Computed values

compound, symmetry, system, measured, functional, remark, result
ordered Mg0.2Zn0.8Se0.4Te0.6, #160, under uniaxial strain of -2% in the [11-20] direction, -, MACE-MPA-0 (machine-learned potential), -, cell volume per atom 28 Å^3/atom
3R graphite (carbon), -, -, volume 8.74 Å³/atom (diffraction), r2SCAN+rVV10, -, cell volume per atom 9 Å^3/atom
Zr2N2O, #139, "+3% biaxial strain parallel to (100), zero out-of-plane strain", -, GW (G0W0@HSE06), -, calculated band-gap energy 3.2 eV
Cu5Sn4, I4/mmm, -, -, PET-MAD-S 1.6 (machine-learned potential), -, cell volume per atom 18 Å^3/atom
Sn3BaO4, #190, -, -, DFT (PBEsol), -, calculated lowest direct bandgap 1.729 eV
Ga2Pt4TaSc, #187, -, -, HISS, -, cell volume per atom 16 Å^3/atom
Mn2Ba3O3S4, #173, -, -, DFT (PBEsol), -, magnetic moment per atom 0.5 μB/atom
Zn3BeSe4, #121, -, -, r2SCAN meta-GGA, -, VRH shear modulus G 35.75 GPa; VRH-averaged elastic modulus E 91.59 GPa; elastic modulus C11 100.9 GPa; elastic modulus C12 54.20 GPa; elastic modulus C13 54.32 GPa
ordered Ni3Si0.5Ge0.5, #123, under uniaxial strain of +2% in the [100] direction, -, r2SCAN meta-GGA, -, lattice parameter c 6.959 angstrom; crystallographic density Dx 8.705 g/cm^3; average nearest-neighbour interatomic distance 2.443 angstrom; shortest Si–neighbor distance in the first coordination shell 2.424 angstrom; longest center-to-vertex distance in the Si coordination polyhedron 2.492 angstrom; mean lateral strain ε_lat -0.623 %
AlGa6PSb6, #44, -1% biaxial strain parallel to (001), -, HSE06 hybrid DFT, -, cell volume per atom 27 Å^3/atom
NiFe2Mn, #123, -0.8% biaxial strain parallel to (001), -, MEAM (force field), -, cell volume per atom 12 Å^3/atom
CeCs2I6, #225, -, -, r2SCAN meta-GGA, -, VRH shear modulus G 4.76 GPa; VRH-averaged elastic modulus E 12.19 GPa; elastic modulus C11 13.83 GPa; elastic modulus C12 7.05 GPa; elastic modulus C44 5.97 GPa
TaPt6Pb, Amm2, "+1% biaxial strain in the (100) plane, other dimensions held", -, DFT (PBEsol), -, electronic density of states near the Fermi level (within about 0.4 eV) 0.534 states/eV per atom; total energy per atom referenced to zero strain 4.574 meV per atom; half-trace of the in-plane stress tensor (compression negative) 4.355 GPa
ZnAu4Hf, #12, -, -, GAM, -, cell volume per atom 18 Å^3/atom
Al5InAs4P2, #156, -, -, r2SCAN meta-GGA, -, optical transition energy (median) 4.878 eV
Pt3TaSe8, #12, at a pressure of 4 GPa, -, HSE06+D3(BJ), -, electronic density of states near the Fermi level (within about 0.4 eV) 0.244 states/eV per atom
VNbCs2S4, #187, -, -, WC, doubtful: it includes the strain energy of another functional's geometry, formation energy from the elements -1.1 eV/atom
Cu2SnIn, #164, "P-3m1 ordered phase, 75% dissimilar pairs", -, r2SCAN meta-GGA, -, calculated band-gap energy 0.0 eV
Pt2Cr, #8, lattice parameters set to CrIr2 values, -, r2SCAN meta-GGA, doubtful, electronic density of states near the Fermi level (within about 0.2 eV) 0.921 states/eV per atom; spin polarization near the Fermi level 1.70 %; max. atomic spin moment ms 2.979 μB
CoAuNa2O4, #6, -, -, HSE06 hybrid DFT, -, magnetic moment per atom 0.0 μB/atom
CoNiW2P4, P-3m1, at 1.5 GPa, -, DFT (PBEsol), -, cell volume per atom 13 Å^3/atom
TaMnCo2, P4/mmm, spins parallel, -, MS-PBEl, -, max. atomic spin moment ms 2.272 μB
CuHgBeS3, #44, -, -, r2SCAN meta-GGA, -, reflectance at 589 nm 15.53 %; refractive index n (λ = 589 nm) 2.238; extinction coefficient at 589 nm 0.336; refractive index n (λ = 193 nm) 2.385; extinction coefficient at 193 nm 0.876
Al4CoNi2, #123, -, -, PBEsol+SOC, -, electronic density of states near the Fermi level (within about 0.2 eV) 0.600 states/eV per atom; max. atomic spin moment ms 0.464 μB; maximum absolute local orbital moment 0.025 μB
PdNiBaP4, #119, under uniaxial strain of -1.5% in the [100] direction, -, r2SCAN meta-GGA, -, lattice parameter c 5.911 angstrom; crystallographic density Dx 5.405 g/cm^3; average nearest-neighbour interatomic distance 2.392 angstrom; shortest Ba–neighbor distance in the first coordination shell 3.274 angstrom; longest center-to-vertex distance in the Ba coordination polyhedron 3.782 angstrom; mean lateral strain ε_lat 0.782 %
InTlF2, #38, -, -, DFT-LDA, -, formation energy from the elements -1.7 eV/atom
Ga4Ni5Mn, #123, -, -, DFT (PBEsol), -, crystallographic density Dx 8.804 g/cm^3; average nearest-neighbour interatomic distance 2.480 angstrom; a 2.896 angstrom; lattice parameter c 14.11 angstrom; first-shell ⟨d⟩ at the Ni site 2.575 angstrom
ZnZrMg, #129, lattice parameters set to MgZrAg values, -, HISS, -, calculated band-gap energy 0.0 eV
ordered PbSe0.6Te0.4, #12, at a pressure of 1.5 GPa, -, MACE-MPA-0 (machine-learned potential), -, cell volume per atom 31 Å^3/atom
ordered Na0.5Li0.5PbCl3, #146, -, -, r2SCAN meta-GGA, -, VRH shear modulus G 8.33 GPa; VRH-averaged elastic modulus E 22.17 GPa; elastic modulus C11 35.18 GPa; elastic modulus C12 21.69 GPa; elastic modulus C13 15.53 GPa
Cu6LaAs2, #123, -, -, AM05, -, calculated band-gap energy 0.0 eV
ordered HfTe0.25Se0.75, #1, -, -, HSE06 hybrid DFT, doubtful: it includes the strain energy of another functional's geometry, E − E(C2 ordering) -7.324 meV per atom